Compound  Space group  Case  Method  Remark  Volume [Å³/atom]  measured
cubic SrTiO3  Pm-3m  +1.2% uniaxial strain along [110]  DFT (PBE)  -  12.3  unstrained SrTiO3 (Pm-3m): volume = 11.91 Å³/atom (diffraction)
TaNbC$_2$  P$\bar{6}$  at a pressure of 5 GPa  AM05  -  11.7  -
InGaTe2  P3m1  -  PBE+D3(BJ)  -  32.4  -
Ni2Ge  P63/mmc  -  SevenNet-0 (machine-learned potential)  -  11.9  -
Ca3TiCAs2  P-6m2  at 4 GPa  SevenNet-l3i5 (machine-learned potential)  not the ground state  21.6  -
W$_2$Mo$_2$S$_7$Se  P3m1  (0001) plane strained biaxially by -2%  SevenNet-l3i5+D3(BJ) (machine-learned potential)  -  17.2  -
MnFePtCo  P4mm  -  DFT (PBEsol)  doubtful  12.4  -
TiMo  Cmmm  -  DFT (PBE)  -  16.0  -